When monoclinic LiNbO3 (lithium niobate) (C2/m) is calculated with DFT-PBEsol (remark: doubtful), the mean electron mass is 1.40 electron masses. When hexagonal Ca3S2Se (11-20) (P-6m2) (6.0 Å thin film) is calculated with DFT-PBEsol, the surface energy is 0.89 J/m². When tetragonal Nb3Ga2 (100) (P4/mbm) (3.5 Å thin film) is calculated with DFT-PBEsol (remark: doubtful: it includes the strain energy of another functional's geometry), the surface energy is 2.58 J/m². We ran DFT-PBEsol on a neutral O-site vacancy (next to 2 Hf) in tetragonal Ba2HfZrO6 (P4/mmm) (30-atom simulation cell, with respect to the elemental phases) (remark: doubtful) and found that its defect formation energy is 6.68 eV. We ran revPBE+D3(BJ) on S at the I position in hexagonal La2Al2I (P63/mmc) (S doping level: 25%) and found that its density of states within about 0.4 eV of the Fermi level is 0.495 states/eV per atom. We ran DFT-PBE on monoclinic Sr2Hf2Pb2As (Cc) and found that its mean distance from As to its 6 nearest neighbours is 3.002 Å. We ran DFT-PBEsol on trigonal InGaAl2N4 (P3m1) and found that its lattice constant a is 3.226 Å, its lattice constant c is 10.55 Å, its density is 5.144 g/cm³, its mean distance to the nearest neighbour is 1.932 Å and its shortest distance between two atoms is 1.871 Å. We ran PBEsol+D3(BJ) on Si at the Bi position in a sheet of BiSbTe3 (Si doping level: 12.5%) and found that its work function is 4.77 eV. We ran WC on tetragonal PdAu3 (100) (I4/mmm) (6.1 Å thin film) and found that its density of states within about 0.2 eV of the Fermi level is 0.342 states/eV per atom. When monoclinic Sb2SeTe2 (010) (Pm) (10.5 Å thin film) is calculated with DFT-PBE, the calculated band gap is 0.32 eV. Experiment gives bulk Sb2SeTe2 (alloy, R-3m) a band gap of 0.38 eV (4.2 K, infrared transmission). We ran DFT-PBE on trigonal Ti2VCN2 (10-10) (P-3m1) (10.4 Å thin film) (remark: doubtful) and found that its density of states within about 0.2 eV of the Fermi level is 0.497 states/eV per atom. When Sr2HfZrO6 (C2/m) is calculated with DFT-PBEsol (remark: doubtful: it includes the strain energy of another functional's geometry), the energy of mixing from SrHfO3 and SrZrO3 in the Imma structure is 0.179 meV/atom. We ran B3LYP on Zn3CdS4 (P-43m) and found that its calculated band gap is 3.42 eV. Experiment gives Cd0.25Zn0.75S (alloy, P63mc) a band gap of 3.2 eV (film, optical absorption). When Zr at the Ti position in rhombohedral La2TiBiO6 (R3) (1-in-4 replacement) is calculated with HSEsol, the calculated widest gap near the Fermi level is 1.693 eV, the calculated gap between filled and empty levels is 1.461 eV, the net spin moment of the cell is 4 μB and the largest spin moment on one atom is 0.117 μB. When tetragonal diplatinum silicide (101) (13.1 Å thin film) is calculated with MACE-MPA-0 (machine-learned potential) (remark: doubtful), the surface energy is 1.38 J/m². We ran DFT-PBEsol on orthorhombic Hf2TiC3 (001) (Immm) (4.8 Å thin film) and found that its surface energy is 3.92 J/m². We ran DFT-PBEsol on tetragonal RuCuAl4 (I422) and found that its lattice constant a is 5.945 Å, its lattice constant c is 5.113 Å, its density is 5.009 g/cm³, its mean distance to the nearest neighbour is 2.544 Å and its shortest distance between two atoms is 2.544 Å. When rhombohedral Ga3Al2NP4 (R3m) is calculated with SevenNet-0 (machine-learned potential), the bulk modulus is 84 GPa. When hcp ruthenium (0001) (P63/mmc) (10.6 Å thin film) is calculated with DFT-r2SCAN, the work function is 4.95 eV. Experimentally, it has a work function of 5.4 eV (hcp, single crystal, (0001) face). When P at the Ge position (site 2 of 3) in trigonal Si2CGe (P3m1) (1-in-9 replacement) is calculated with DFT (LDA) (remark: doubtful: it includes the strain energy of another functional's geometry), the substitution energy is -1.08 eV. When orthorhombic YRe2GeC (Cmcm) is calculated with PW91, the energy of formation is -0.31 eV per atom. When D019 Ti3Sn is calculated with SevenNet-l3i5 (machine-learned potential), the volume is 18.0 Å³ per atom. When PbFCl-type SrFBr (100) (4.2 Å thin film) is calculated with DFT-PBE (remark: doubtful: it includes the strain energy of another functional's geometry), the surface energy is 0.22 J/m². When the (100) surface of Al3N2As (Imm2) (8.2 Å film) is calculated with DFT-PBEsol, the ionization potential is 5.28 eV. When a neutral Mn interstitial in MgMnO3 (R-3) (40-atom cell) is calculated with DFT-PBEsol, the net spin moment of the cell is 3.001 μB and the largest spin moment on one atom is 2.938 μB. We ran DFT-PBE on orthorhombic Fe3Co5 (Amm2) and found that its density of states within about 0.4 eV of the Fermi level is 1.264 states/eV per atom, its spin polarisation near the Fermi level is -33.18 % and its largest spin moment on one atom is 2.499 μB. We ran HSE06@PBE on trigonal In2AlSb3 (11-20) (P3m1) (9.1 Å thin film) and found that its calculated band gap is 1.34 eV. We ran DFT (LDA) on tetragonal CaZnF4 (001) (I41/a) (8.2 Å thin film) and found that its surface energy is 0.92 J/m². We ran vdW-DF-C09 on tetragonal ZrMoTe8 (100) (P422) (6.5 Å thin film) and found that its density of states within about 0.2 eV of the Fermi level is 0.767 states/eV per atom. When trigonal Na2LiCu3Cl6 (P31m) is calculated with DFT-PBE, the bulk modulus is 29 GPa. When rhombohedral KNbO3 (R3m) is calculated with DFT (LDA), the volume is 12.4 Å³ per atom. When KNbO3 (P4mm) is measured, the volume is 12.98 Å³/atom (diffraction). We ran DFT-r2SCAN on rutile vanadium dioxide (001) (P42/mnm) (5.6 Å thin film) (remark: doubtful: it includes the strain energy of another functional's geometry) and found that its surface energy is 1.27 J/m².